First-principles data

Cu2Te (C2/m); DFT-HSE06; theoretical Eg 0.00 eV; vs experimental value: Cu2Te (phase not stated): optical gap = 1.04 eV (approximate value, optical)
SrB4O7 (Pmn21); DFT-HSE06; theoretical Eg 9.22 eV; vs experimental value: optical gap = 10.33 eV (orthorhombic Pmn21, optical absorption edge)